Cu4 In1 Lu1 (F-43m) (biaxially strained by +3.6% in the (001) plane) was studied in HISS, where its minimum optical phonon frequency ω_min at the Γ point (imaginary modes negative) equals 97.36 cm-1.
Within r2SCAN, alpha-tin monosulfide (Pnma) (biaxially strained by -2% in the (100) plane) is found to have a minimum optical phonon frequency ω_min at the Γ point (imaginary modes negative) of 35.77 cm-1, an average lattice thermal conductivity at 300 K of 2.830 W m⁻¹ K⁻¹ and an average κ_L at 300 K (isotopically pure) of 2.905 W m⁻¹ K⁻¹. Experimentally, unstrained SnS (Pnma) has a thermal conductivity of 1.23 W/(m K) (polycrystal, 295 K, less the electrons' part, laser flash).
Within PBEsol, MnMgC2O6 (R-3) is found to have a minimum optical phonon frequency ω_min at the Γ point (imaginary modes negative) of 171.0 cm-1.
silver thiophosphate (P-43m) was studied in SOGGA11, where its minimum optical phonon frequency ω_min at the Γ point (imaginary modes negative) equals 23.45 cm-1.
Ba2InO3Br (P4/nmm) (+1% biaxial strain in the (001) plane) was studied in r2SCAN+D3(BJ), where its minimum optical phonon frequency ω_min at the Γ point (imaginary modes negative) equals 39.10 cm-1, its direction-averaged optical dielectric constant equals 4.016 and its mean long-wavelength refractive index equals 2.004.
C1 In1 Sc2 (R-3m) was studied in PBEsol, where its minimum optical phonon frequency ω_min at the Γ point (imaginary modes negative) equals 83.26 cm-1, its ab-plane electron-phonon resistivity at 300 K equals 18.67 micro-ohm cm, its phonon-limited resistivity along the c axis at 300 K equals 132.6 micro-ohm cm, its electron-phonon mass enhancement parameter λ equals 0.300 and its electronic MFP λ_e (T = 300 K) equals 9.888 nm.
Fe1 Mn2 Sn1 (F-43m) was studied in HSE03, where its minimum optical phonon frequency ω_min at the Γ point (imaginary modes negative) equals 121.5 cm-1.
magnesium metasilicate ilmenite was studied in rev-vdW-DF2, where its minimum optical phonon frequency ω_min at the Γ point (imaginary modes negative) equals 283.0 cm-1, its average lattice thermal conductivity at 300 K equals 24.14 W m⁻¹ K⁻¹, its κ_lat ⊥ c at 300 K equals 26.39 W m⁻¹ K⁻¹ and its average κ_L at 300 K (isotopically pure) equals 24.58 W m⁻¹ K⁻¹. When MgSiO3 (enstatite, Pbca) is measured, the thermal conductivity is 4.34 W/(m K) (293 K) and the thermal conductivity is 4.47 W/(m K) (293 K).
Within r2SCAN, Hg1 Pb3 S2 Se2 (Pmm2) is found to have a minimum optical phonon frequency ω_min at the Γ point (imaginary modes negative) of -27.70 cm-1.
Within r2SCAN, Ag1 Cl6 Na1 Sn2 (R3) is found to have a minimum optical phonon frequency ω_min at the Γ point (imaginary modes negative) of 39.38 cm-1, a direction-averaged optical dielectric constant of 3.341, a mean long-wavelength refractive index of 1.828 and a signed birefringence (n_ε − n_ω) of -0.041.
Al2 In1 Ni3 (R-3m) was studied in PBEsol, where its minimum optical phonon frequency ω_min at the Γ point (imaginary modes negative) equals -87.59 cm-1.
Within PBEsol, Ba2 La1 O6 Ru1 (R-3) (uniaxial strain ∥ [11-20]: +1%) (remark: not the ground state) is found to have a minimum optical phonon frequency ω_min at the Γ point (imaginary modes negative) of 38.94 cm-1.